DFT-PBEsol run on ordered K0.5Na0.5I (space group R-3m, No. 166), +3% biaxial strain in the (0001) plane, other dimensions held finished: energy relative to the unstrained cell = 5.492 meV/atom, mean in-plane stress, positive in tension = 0.826 GPa
DFT-PBEsol run on ordered CdTe0.25S0.25Se0.5 (space group P3m1, No. 156) finished: lattice constant a = 4.319 Å, lattice constant c = 28.24 Å, density = 5.586 g/cm³, mean distance to the nearest neighbour = 2.611 Å, shortest distance from Cd to its first shell of neighbours = 2.524 Å, longest distance from Cd to its first shell of neighbours = 2.804 Å
PBEsol+D3(BJ) run on Cs2HgCl4 (caesium tetrachloromercurate) (space group P21, No. 4), -1.6% biaxial strain in the (010) plane (remark: doubtful: it relaxed to a cell whose proportions differ from the given one's by over 8%) finished: hole mass (harmonic mean over directions) = 0.916 m_e, energy relative to the unstrained cell = 2.029 meV/atom, mean in-plane stress, positive in tension = -0.686 GPa
DFT-PBEsol run on alpha-tin(II) diphosphate, -1% biaxial strain in the (001) plane finished: volume = 14.9 Å³ per atom [expt.: unstrained Sn2P2O7 (P-1): volume 15.19 Å³/atom (293 K, diffraction)]
r2SCANh run on ordered Ge0.5Si0.5O2 (space group Fmmm, No. 69), at 12 GPa finished: calculated smallest direct gap = 5.926 eV
DFT (LDA) run on LiCl (space group P63mc), at 1 GPa finished: calculated smallest direct gap = 5.899 eV [expt.: LiCl (NaCl structure, Fm-3m) at ambient pressure: band gap 9.4 eV]
DFT-PBE run on Na3AuBr4 (space group I4/mmm, No. 139) finished: hole mass (harmonic mean over directions) = 0.558 m_e
DFT-PBEsol run on In3BN4 (space group Cm, No. 8) (remark: doubtful: it includes the strain energy of another functional's geometry) finished: formation energy = 0.05 eV per atom
DFT-PBE run on AlN, sheet finished: mean distance to the nearest neighbour = 1.805 Å, height between the outermost atoms = 0.000 Å, lattice constant a = 3.126 Å, mean distance from the Al site to its 3 nearest neighbours = 1.805 Å
PET-OMAD-S (machine-learned potential) run on ordered W0.5Mo0.5Ru3 (space group P-6m2, No. 187) finished: elastic constant C44 = 129.8 GPa, Poisson's ratio (Hill average) = 0.298, longitudinal speed of sound in a polycrystal = 6.083 km/s, transverse speed of sound in a polycrystal = 3.261 km/s, elastic Debye temperature = 451.9 K
DFT-PBEsol run on Na3AsSe3 (space group P213, No. 198), +2.4% biaxial strain in the (001) plane (remark: doubtful) finished: hole mass (harmonic mean over directions) = 2.031 m_e
PET-OMAD-S (machine-learned potential) run on ordered SnGe0.5Si1.5N4 (space group Pm, No. 6) finished: elastic Debye temperature = 536.5 K
DFT-PBE run on LuInGa2O6 (space group P-3m1) (remark: doubtful: it includes the strain energy of another functional's geometry) finished: formation energy = -2.14 eV per atom
PBE+D3(BJ) run on GeSnS3Se (space group P3m1), -1.5% biaxial strain in the (0001) plane finished: calculated band gap = 0.00 eV
DFT (LDA) run on ZnGe2SnTe5 (space group P3m1, No. 156) finished: density of states within about 0.2 eV of the Fermi level = 0.527 states/eV per atom
DFT-PBE run on Zn4Te3S (space group P-43m), -2.4% biaxial strain in the (001) plane finished: hole mass (harmonic mean over directions) = 0.216 m_e
DFT-PBEsol run on La8Te (space group P-62m, No. 189), +1.5% biaxial strain in the (11-20) plane finished: density of states within about 0.2 eV of the Fermi level = 1.522 states/eV per atom, energy relative to the unstrained cell = 2.310 meV/atom, mean in-plane stress, positive in tension = 0.722 GPa
DFT-PBE run on AgBiO2 (space group Pmc21, No. 26) finished: mean electron effective mass = 0.37 electron masses
DFT-PBE run on TaVSe5 (space group Pmn21) finished: volume = 34.9 Å³ per atom
DFT-PBEsol run on RuCuAl (space group Fmmm, No. 69), +2.4% uniaxial strain along [001] finished: lattice constant a = 4.616 Å, lattice constant b = 7.569 Å, lattice constant c = 9.176 Å, density = 7.939 g/cm³, mean distance to the nearest neighbour = 2.368 Å, shortest distance from Ru to its first shell of neighbours = 2.354 Å
DFT-PBEsol run on BaTe3 (space group P-421m) finished: lowest optical phonon at the zone centre (negative if imaginary) = 10.82 cm⁻¹
PET-OMAD-S (machine-learned potential) run on BiSbTe3, sheet, +1.5% biaxial strain in its plane finished: energy relative to the unstrained cell = 2.560 meV/atom, mean in-plane stress, positive in tension = 0.838 N/m
DFT-r2SCAN run on B19 MoIr (space group Pmma, No. 51), -2% uniaxial strain along [010] finished: calculated band gap = 0.00 eV [expt.: unstrained MoIr (Pmma): band gap 0 eV (a metal, no gap)]
DFT-r2SCAN run on ordered Sn0.25Si0.75O2 (space group P2/m, No. 10) finished: volume = 8.8 Å³ per atom
DFT-PBEsol run on rutile titanium(IV) oxide, -1.5% biaxial strain in the (100) plane finished: volume = 10.3 Å³ per atom [expt.: unstrained TiO2 (P42/mnm): volume 10.39 Å³/atom (300 K, diffraction)]
DFT-PBEsol run on Pb3CdSeTe3 (space group Pmmm, No. 47), -2.4% uniaxial strain along [010] finished: mean transverse strain = 0.186 %
DFT-r2SCAN run on WS2 (tungsten(IV) sulfide), sheet, +0.5% uniaxial strain in its plane, at right angles to a shortest lattice vector finished: calculated band gap = 1.84 eV
DFT-PBE run on Sn2PO4Cl (space group Ama2) (remark: doubtful) finished: mean electron effective mass = 0.56 electron masses
PBE+D3(BJ) run on MoSSe (space group P3m1) finished: energy relative to the P-6m2 order with 35% unlike pairs = -2.168 meV/atom
DFT-r2SCAN run on NbW2Mo3 (space group Cmm2, No. 35), +1.5% biaxial strain in the (010) plane finished: longest distance from Mo to its first shell of neighbours = 3.241 Å, strain normal to the (010) plane = -1.309 %
DFT-PBEsol run on Mn2STe (space group R-3m), +1.2% uniaxial strain along [0001] finished: calculated band gap = 0.00 eV
DFT-PBEsol run on ordered Mg0.8Cd0.2O (space group Immm, No. 71), at 2 GPa finished: lowest optical phonon at the zone centre (negative if imaginary) = 106.6 cm⁻¹